Simulation summary

WMoSi4, (100) film, about 8 Å thick ({001} on the underlying tetragonal axes), with As for the outermost Si | LDA | work function φ: 5.03 eV
(100) CSi surface [Ama2], thickness t = 5.7 Å | AM05 | calculated energy gap: 0.00 eV [experimental value: bulk CSi (α (hexagonal), P63mc): band gap 3.0 eV]
graphite (C) [P63/mmc], sheet, 1 layer | r²SCAN+rVV10 | work function φ: 4.26 eV [experimental value: C (graphene, P63/mmc): work function 4.31 eV (monolayer, film, 300 K, scanning Kelvin probe microscopy with gold-calibrated tip)]
Cu$_3$InO$_2$ [R$\bar{3}$m], fluorine substituting for oxygen, 1 of 8 replaced | GGA-PBEsol | mean distance between the dopant and its 3 nearest neighbours: 2.528 angstrom | atomic volume change ΔΩ/Ω$_0$: -1.803 %
low cristobalite (O$_2$Si), (100) surface plane, thickness t = 7.6 Å | non-SCC DFTB (tight binding) | specific surface energy: 0.56 J/m2 [experimental value: O2Si (amorphous): mean surface energy 0.27 J/m² (surface enthalpy)]
Ba$_2$CoO$_4$ [Pnma], neutral barium vacancy (9-fold site), 28-site supercell | GGA-PBEsol (remark: not the ground state) | total spin moment m$_s$ of the cell: 14 μB | largest atomic spin magnetic moment: 2.680 μB
AlTi [C2/m] | GGA-PBEsol | mean atomic volume: 15.9 Å³/atom
(100) MnP-type GeNi surface, thickness t = 10.5 Å | LDA | work function φ: 4.88 eV
B2 CoAl [Pm-3m], neutral Al vacancy, 32-atom cell, Al-rich | PET-MAD-S 1.6 (machine-learned potential) | E$_{form}$: 3.33 eV
Ge2STe [Cm] | rSCAN | calculated energy gap: 0.84 eV
Al$_7$As$_2$InP$_3$Sb$_3$ [Pm] | vdW-DF-C09 (remark: doubtful: it includes the strain energy of another functional's geometry) | enthalpy of mixing ΔH$_{mix}$ from the Pm end members In$_8$P$_3$As$_2$Sb$_3$ and Al$_8$P$_3$As$_2$Sb$_3$: 11.04 meV/atom
cristobalite-type BO$_4$P [I$\bar{4}$], neutral lithium interstitial defect, pure-element reservoirs, 30-atom supercell | SevenNet-0+D3(BJ) (machine-learned potential) | E$_{form}$: -1.96 eV
AlSe [C2/m] | rev-vdW-DF2 | mean atomic volume: 25.7 Å³/atom
(11$\bar{2}$0) LiNbO3-type LiO$_3$Ta surface, thickness t = 5.2 Å | revPBE | calculated minimum direct band gap: 3.904 eV [experimental value: bulk LiO3Ta (R3c): smallest direct gap 4.9 eV (298 K)]
ilmenite (FeO$_3$Ti) | rSCAN | mean density of states in a window of roughly ±0.4 eV centred on E$_F$: 0.306 states/eV per atom | spin polarization around the Fermi energy: -98.90 % | largest atomic spin magnetic moment: 3.709 μB [experimental value: ordered moment 4 μB (for Fe, approximate, neutron diffraction)]
Al$_2$N$_3$Y [Cmc2$_1$], neutral nitrogen vacancy (3-fold site), 36-site supercell | GGA-PBEsol | mean radial displacement of the defect's first coordination shell (positive outward): 0.004 angstrom | max. displacement of host atoms: 0.081 angstrom
AgAuIn [F$\bar{4}$3m], magnesium substituting for indium, 1 of 8 replaced | GGA-PBEsol | a-axis length: 6.364 angstrom | mean distance between the dopant and its 4 nearest neighbours: 2.751 angstrom | atomic volume change ΔΩ/Ω$_0$: -0.240 %
GeSn [P$\bar{3}$m1] | GGA-PBE | mean density of states in a window of roughly ±0.2 eV centred on E$_F$: 0.231 states/eV per atom | Fermi velocity averaged over the Fermi surface: 4.378 10⁵ m/s
HfO$_{12}$Si$_3$Zr$_2$ [P2] | revPBE (remark: doubtful: it includes the strain energy of another functional's geometry) | E$_f$: -2.82 eV per atom
Ge$_8$HfNb$_2$Ti [C222] | LDA | mean density of states in a window of roughly ±0.4 eV centred on E$_F$: 0.350 states/eV per atom
khatyrkite (Al$_2$Cu), (100) surface plane, thickness t = 9.0 Å | GGA-PBEsol | work function φ: 4.18 eV
AuIn2 [Fm-3m], Pd substituting for Au, 1 in 8 | revPBE (remark: doubtful) | mean density of states in a window of roughly ±0.4 eV centred on E$_F$: 0.333 states/eV per atom
Sc3GaBAl3N8 [Pm] | r²SCAN | effective mass of electrons: 0.32 m_e
(11$\bar{2}$0) CdHgSSe surface [R3m], thickness t = 8.5 Å | GGA-PBE | calculated minimum direct band gap: 1.083 eV